Simulation summary

DFT-LDA run on YIr2Si2 [I4/mmm], at 3 GPa finished: unit-cell parameter a = 3.995 Å, c-axis length = 9.785 Å, mass per unit volume = 11.26 g/cm3, mean nearest-neighbour distance = 2.502 Å, ΔV/V0 = -1.452 %; vs observed: YIr2Si2 (ThCr2Si2-type (low-temperature polymorph), I4/mmm) at ambient pressure: a = 4.048 Å (300 K, powder XRD)
r²SCAN run on CuNi [P4/nmm] finished: electronic density of states near the Fermi level (within about 0.2 eV) = 0.802 states/eV per atom, Fermi-surface average of vF = 3.356 10⁵ m/s, near-EF spin polarization = -63.01 %, maximum spin magnetic moment on a single atom = 0.641 μ_B
DFT-LDA run on InN2Y [R-3m] finished: mh* (harmonic average over directions) = 0.602 m0, Hill shear modulus = 91.18 GPa, Young's modulus E in the Hill approximation = 235.0 GPa, C11 = 349.9 GPa, C12 = 119.3 GPa
DFT-LDA run on Br6PbRb2Sr [P21/c], -3.6% uniaxial deformation along [100], cell otherwise fixed finished: mh* (harmonic average over directions) = 0.491 m0
GGA-PBE run on La2ScAl3O9 [P-3m1] finished: conduction-band effective mass = 0.88 m0
DFT-LDA run on Bi2O6PbSn [R3], biaxially strained by +2% in the (10-10) plane, cell otherwise fixed (remark: doubtful) finished: strain energy = 5.558 meV per atom
GGA-PBEsol run on Si2SSe3 [C2] finished: mh* (harmonic average over directions) = 0.913 m0
WC+SOC run on FeSiY [P4/nmm] finished: electronic density of states near the Fermi level (within about 0.2 eV) = 0.898 states/eV per atom
SevenNet-0+D3(BJ) (machine-learned potential) run on ordered Ga0.75Al0.25N [P-43m], +1% [111] uniaxial strain finished: V/N = 11.3 A^3/atom
HSE06@PBE run on HfO2 [C2/m], (100) biaxial strain, ε = +0.8% finished: calculated E_gap = 6.71 eV; vs observed: unstrained HfO2 (phase not stated): band gap = 5.65 eV (300 K)
PBEsol+D3(BJ) run on AlS [P63mc], on the lattice of GaS finished: conduction-band effective mass = 0.52 m0
PBE+D3(BJ) run on ordered Ga0.5Al0.5P0.5Sb0.5 [P3m1] finished: V/N = 24.5 A^3/atom
GGA-PBE run on As2CoNiO6 [P4mm] (remark: doubtful: it includes the strain energy of another functional's geometry) finished: enthalpy of formation = -0.73 eV/atom
GGA-PBE run on BrClF2Pb2 [P4mm], -1.5% [100] uniaxial strain finished: calculated E_gap = 3.03 eV
MACE-MPA-0 (machine-learned potential) run on Ni3Sn2Sb2 [C2/m], +3% uniaxial strain along [001], other dimensions held finished: strain energy = 6.272 meV per atom, σ_uniaxial (tensile > 0) = 3.432 GPa
MACE-MPA-0 (machine-learned potential) run on Mo2O7Pb3 [I4/mmm] (remark: without LO-TO splitting) finished: highest Γ-point phonon frequency = 507 cm^-1